First-principles data

Formula & Symmetry & Case & Theory & Remark & Result & experiment \\
\hline
Cl5 Lu2 O2 & Cmmm & in the unit cell of U₂O₂Cl₅ & r²SCAN+SOC & - & average DOS within approximately ±0.2 eV of the Fermi level 1.749 states/eV per atom & - \\
Ir8Ni3 & C2/m & +0.75% uniaxial strain along [001] & PBEsol & - & average volume per atom 13 Å³ per atom & - \\
Cu4 In3 Ni4 Pd1 & P3m1 & pressure: 3 GPa & SCAN+rVV10 & - & calculated band gap 0.0 eV & - \\
Pd1 Sb3 Sc2 & P4̄m2 & - & PBEsol & - & average volume per atom 22 Å³ per atom & - \\
Br2 H1 Tl1 & I4/mcm & - & r2SCAN & - & ΔEf -0.7 eV per atom & - \\
Co2RuNi2Al5 & P4mm & -1.5% uniaxial strain along [001] & PBEsol & - & average DOS within approximately ±0.2 eV of the Fermi level 0.431 states/eV per atom; spin polarisation of the electronic states near the Fermi level 1.22 %; highest spin magnetic moment among all atomic sites 0.287 μ_B; strain-induced change in total energy 2.147 meV per atom; uniaxial stress (tension positive) -4.027 GPa & - \\
Al1 B1 Zr2 & R3̄m & - & r²SCAN+rVV10 & - & ΔEf -0.4 eV per atom & - \\
C₁₄H₄Te₁₂ & P2₁ & - & HSE06+D3 & - & ρ 4.219 g/cm^3; mean nearest-neighbour (NN) spacing 1.572 Å; lattice parameter a 7.050 Å; lattice parameter b 19.21 Å; c lattice constant 10.40 Å; β (conventional cell) 107.9 ° & - \\
Hf3PtTe8 & P-3m1 & - & r²SCAN+D3(BJ) & - & average volume per atom 29 Å³ per atom & - \\
LiSn2Cl5 & P1 & - & r²SCAN-L & - & average electron effective mass 0.70 m0 & - \\
yttrium scandate & Pnma & -3% uniaxial deformation along [001], cell otherwise fixed & r2SCAN & - & mean nearest-neighbour (NN) spacing 2.099 Å; shortest Sc–neighbor distance in the first coordination shell 2.061 Å; maximum first-shell Sc–neighbour separation r_max 2.118 Å & - \\
Cu1 La2 Os1 Si4 & Amm2 & - & vdW-DF-C09 & doubtful: it includes the strain energy of another functional's geometry & ΔEf -0.6 eV per atom & - \\
Pt1 S3 Se1 Zr1 & Cm & - & rev-vdW-DF2 & - & calculated band gap 0.3 eV & - \\
Co3 Ni2 Pd2 & R3m & ε_biax = -1% in the (112̄0) plane & EAM (force field) & - & strain-induced change in total energy 2.143 meV per atom; average of the two in-plane principal stresses (tension taken as positive) -2.804 GPa & - \\
cobalt & Fm3̄m & - & vdW-DF-cx & - & average DOS within approximately ±0.2 eV of the Fermi level 1.160 states/eV per atom; average Fermi velocity 3.699 10⁵ m/s; spin polarisation of the electronic states near the Fermi level -73.85 %; G_Hill 112.2 GPa; Hill-averaged Young's modulus 289.8 GPa; elastic modulus C11 319.8 GPa & Young's modulus = 199.7 GPa (β (fcc), 298 K), C11 = 225 GPa (298 K); Co (ε, hexagonal, P63/mmc): shear modulus = 76 GPa \\
Ag2 Al5 Cu2 Ir1 & Cm & - & r2SCAN & - & average distance from the Ir site to its 11 nearest neighbors 2.663 Å & - \\
B1 Fe5 Ge2 & I4/mcm & - & PBEsol & - & elastic modulus C13 100.7 GPa; elastic modulus C33 267.5 GPa; elastic modulus C44 63.84 GPa; highest spin magnetic moment among all atomic sites 1.996 μ_B; Poisson's ratio (Voigt–Reuss–Hill average) 0.300; polycrystalline longitudinal elastic wave velocity vl 5.920 km s⁻¹ & - \\
Co1 Pt3 & C2/m & parallel spins & PBEsol & - & lattice parameter a 4.700 Å; lattice parameter b 2.713 Å; c lattice constant 8.978 Å; ρ 18.98 g/cm^3; mean nearest-neighbour (NN) spacing 2.613 Å & - \\
Bi1 F1 S1 & P3m1 & - & r²SCAN+D3(BJ) & - & compression modulus 47 GPa & - \\
C₂H₈ClN₅O & P1̄ & uniaxial strain ε = -4.5% along [001] & optB86b-vdW & doubtful & average electron effective mass 3.93 m0 & - \\
Fe2 Ni1 Pd3 Pt2 & Amm2 & uniaxial strain ε = -1.5% along [010] & PBEsol & - & average DOS within approximately ±0.2 eV of the Fermi level 1.032 states/eV per atom; spin polarisation of the electronic states near the Fermi level -37.20 %; highest spin magnetic moment among all atomic sites 2.909 μ_B; uniaxial stress (tension positive) -4.285 GPa & - \\
Ge2 O7 Sr3 & I4/mmm & - & PBEsol & - & average volume per atom 12 Å³ per atom & - \\
Fe1 Mn3 Si4 Y2 & P4̄m2 & applied [001]–[110] shear of +1.5% & EV93 & - & total magnetic moment per atom 0.6 μB per atom & - \\
titanium monoantimonide & P2₁3 & in the unit cell of ZrSb & PET-OMat-S (machine-learned potential) & - & polycrystalline longitudinal elastic wave velocity vl 3.754 km s⁻¹; vt (polycrystal) 2.119 km s⁻¹; θD^el 247.0 K & - \\
ordered La₂Si₀.₅Ge₀.₅Br₂ & P2/m & applied [100]–[010] shear of +3.6% & HSE06+D3 & - & mean nearest-neighbour (NN) spacing 3.050 Å; shortest La–neighbor distance in the first coordination shell 3.029 Å; maximum first-shell La–neighbour separation r_max 3.103 Å & - \\
Al1 Cu1 Pt2 & P2/m & - & HSE06 & - & calculated band gap 0.0 eV & - \\
F6 Pb2 Zn1 & I4/mmm & - & SevenNet-l3i5 (machine-learned potential) & - & average volume per atom 15 Å³ per atom & - \\
Br1 Ni1 O3 Sr2 & P4/nmm & - & r²SCAN+rVV10 & - & average volume per atom 16 Å³ per atom & - \\
plutonium oxyfluoride & P4/nmm & - & PBEsol & - & average volume per atom 14 Å³ per atom & - \\
Cd3 Mg3 S2 Se4 & P3m1 & -3% uniaxial deformation along [112̄0], cell otherwise fixed & CAM-B3LYP & - & calculated minimum vertical band gap 4.859 eV & - \\
Au1 Ni1 Pd1 Zn3 & I4/mmm & ε_biax = +1.5% in the (110) plane & r²SCAN+rVV10 & - & average volume per atom 14 Å³ per atom & - \\
Fe1 Ni4 Pt1 & Cmmm & ε_biax = +1.5% in the (100) plane & r2SCAN & - & average volume per atom 12 Å³ per atom & - \\